Computed values

We ran DFT (r2SCAN) on HgGa2As2 (Cmmm) and found that its formation energy is 0.12 eV/atom.
When Na2CO3 (C2/m) is calculated with DFT (PBEsol) (remark: doubtful: it includes the strain energy of another functional's geometry), the formation energy is -1.78 eV/atom. In experiments on it, the formation enthalpy is -1131 kJ/mol, or -1.954 eV/atom (298 K).
When Al₂B₂N₃Sb (R3m, #160) is calculated with DFT-LDA (remark: doubtful: it includes the strain energy of another functional's geometry), the formation energy is -0.87 eV/atom.
When sodium neodymium cobalt phosphide (Na₃Nd₃CoP₄) (P6₃mc, #186) is calculated with DFT (PBE), the formation energy is -0.82 eV/atom.
We ran PET-OMat-S (machine-learned potential) on SnSi₃Ge₄ (P4̄3m, #215) and found that its formation energy is 0.07 eV/atom.
When lithium scandium zirconium oxide (LiScZr₂O₆) (C2/m, #12) is calculated with MACE-MPA-0 (machine-learned potential), the formation energy is -3.17 eV/atom.
We ran DFT (r2SCAN) on B4N3As (Cm) and found that its formation energy is -0.41 eV/atom.
When TiMoSe2Te2 (Pm) is calculated with revTPSS (remark: doubtful: it includes the strain energy of another functional's geometry), the formation energy is -0.59 eV/atom.
We ran DFT (PBE) on marcasite-type CoSb₂ and found that its formation energy is -0.16 eV/atom. In the lab, CoSb2 (P21/c) shows a formation enthalpy of -0.187 eV/atom (298 K).
When CsPtNiF5 (Imma) is calculated with PBE+U, the formation energy is -2.18 eV/atom.
We ran PET-OMat-S (machine-learned potential) on ruthenium cobalt nickel silicide (Ru₂CoNiSi₈) (P2/m, #10) and found that its formation energy is -0.35 eV/atom.
We ran DFT (PBEsol) on NaSr2TaS6 (Fm-3m) and found that its formation energy is -1.10 eV/atom.
We ran SevenNet-l3i5 (machine-learned potential) on ZrGe₅N₈ (R3̄m, #166) and found that its formation energy is -0.13 eV/atom.
When indium selenide (InSe) (I4/mcm, #140) is calculated with DFT-LDA (remark: doubtful: it includes the strain energy of another functional's geometry), the formation energy is -0.39 eV/atom. In the lab, InSe (R3m) shows a formation enthalpy of -0.611 eV per atom (at 298 K).
When GaInSb2 (P3m1) is calculated with SevenNet-0 (machine-learned potential), the formation energy is -0.12 eV/atom.
When Co6PtNi (P-6m2) is calculated with DFT (r2SCAN) (remark: doubtful: it includes the strain energy of another functional's geometry), the formation energy is -0.06 eV/atom.
We ran DFT-LDA on cadmium tin zinc oxide (CdSn₂ZnO₄) (Imm2, #44) and found that its formation energy is -1.17 eV/atom.
We ran WC on magnesium sulfide (MgS) (P6₃mc, #186) (remark: doubtful: it includes the strain energy of another functional's geometry) and found that its formation energy is -1.44 eV/atom. Measurements on MgS (Fm-3m) find a formation enthalpy of -346 kJ/mol (298.15 K).
We ran DFT (PBE) on lanthanum iron aluminum oxide (La₂FeAlO₆) (C2/m, #12) and found that its formation energy is -2.82 eV/atom.
We ran PBE+U on magnesium iron oxide (Mg₄Fe₆O₁₃) (Fmm2, #42) and found that its formation energy is -2.06 eV/atom.
We ran LAK on In₆AlP₅As₂ (R3m, #160) (remark: doubtful: it includes the strain energy of another functional's geometry) and found that its formation energy is -0.45 eV/atom.
When Ti₂TaNbRu₄ intermetallic (Pmmm, #47) is calculated with DFT (PBE), the formation energy is -0.51 eV/atom.
When Cs4WTeO6 (P3) is calculated with DFT (r2SCAN) (remark: doubtful: it includes the strain energy of another functional's geometry), the formation energy is -1.79 eV/atom.
When silver chloride (AgCl) (P6₃/mmc, #194) is calculated with DFT (PBEsol) (remark: doubtful: it includes the strain energy of another functional's geometry), the formation energy is -0.39 eV/atom. Experiment gives AgCl (chlorargyrite, Fm-3m) a formation enthalpy of -127.1 kJ/mol (298.15 K).